DFT results

According to PBEsol+SOC, CsIrS2 (space group #160) has a hole effective mass (harmonic mean over directions) of 1.019 m0.
At the PBEsol level, K2AlGaSe4 (space group #1) shows a hole effective mass (harmonic mean over directions) of 1.042 m0 and a ΔE relative to the C2 ordered structure (100% unlike pairs) of -0.616 meV/atom.
According to PBEsol, Tl3SeO4F (space group #140) (+2.4% strain along the [001] axis, no transverse cell relaxation) has a hole effective mass (harmonic mean over directions) of 0.852 m0, a ΔE vs. the undeformed cell of 1.042 meV/atom and a uniaxial stress (tension positive) of 1.128 GPa.
According to rVV10, InSeS (space group #12) has a hole effective mass (harmonic mean over directions) of 0.411 m0, a Hill shear modulus of 21.30 GPa, a Hill Young's modulus E_H of 55.15 GPa and an isotropic Poisson ratio (VRH) of 0.294.
At the PBEsol level, Mg3TeSe2 (space group #71) ((010)-plane biaxial strain: +2%, cell clamped out of plane) shows a hole effective mass (harmonic mean over directions) of 0.493 m0, a ΔE vs. the undeformed cell of 7.365 meV/atom and a mean in-plane stress (negative in compression) of 2.577 GPa.
At the LDA level, GaNbO4 (space group #12) (remark: doubtful) shows a hole effective mass (harmonic mean over directions) of 2.485 m0.
At the r2SCAN+D3(BJ) level, Sb4Se2S3 (space group C2/c) shows a hole effective mass (harmonic mean over directions) of 0.235 m0 and a median optical excitation energy of 3.510 eV.
According to r2SCAN+D3(BJ), C5FeO5 (space group #15) (P = 2 GPa) (remark: doubtful) has a hole effective mass (harmonic mean over directions) of 5.436 m0.
At the TM level, MgLa2SiO6 (space group #148) shows a hole effective mass (harmonic mean over directions) of 1.739 m0.
According to r2SCAN+D3(BJ), ordered W0.75Mo0.25S2 (space group #44) ((010)-plane biaxial strain: -3%, cell clamped out of plane) has a hole effective mass (harmonic mean over directions) of 0.774 m0, a ΔE vs. the undeformed cell of 33.95 meV/atom and a mean in-plane stress (negative in compression) of -10.56 GPa.
According to rVV10, Au2ClF3 (space group #2) has a hole effective mass (harmonic mean over directions) of 1.285 m0, a Hill shear modulus of 7.60 GPa, a Hill Young's modulus E_H of 20.99 GPa, an ω_max(Γ) of the simulation cell of 510.4 1/cm and an isotropic Poisson ratio (VRH) of 0.381.
According to PBEsol, YGaAl2N4 (space group #12) has a hole effective mass (harmonic mean over directions) of 0.445 m0.
According to LDA, C7H8O2Te (space group #2) (P = 4 GPa) has a hole effective mass (harmonic mean over directions) of 1.373 m0.
At the optPBE-vdW level, K3AsP2 (space group #15) (+1.6% strain along the [100] axis, no transverse cell relaxation) (remark: doubtful) shows a hole effective mass (harmonic mean over directions) of 2.452 m0.
According to r2SCAN, In2Ga3P4Sb (space group Cm) (-1.2% uniaxial strain along [010]) has a hole effective mass (harmonic mean over directions) of 0.168 m0, a ΔE vs. the undeformed cell of 1.236 meV/atom and a uniaxial stress (tension positive) of -1.338 GPa.
At the PBEsol level, orthorhombic FeSi2 (-2% (010) biaxial strain) shows a hole effective mass (harmonic mean over directions) of 0.268 m0, a ΔE vs. the undeformed cell of 12.77 meV/atom and a mean in-plane stress (negative in compression) of -8.740 GPa. In the lab, unstrained FeSi2 (Cmce) shows a hole mass of 0.9 m_e (multi-band fit to Udono's measured conductivity).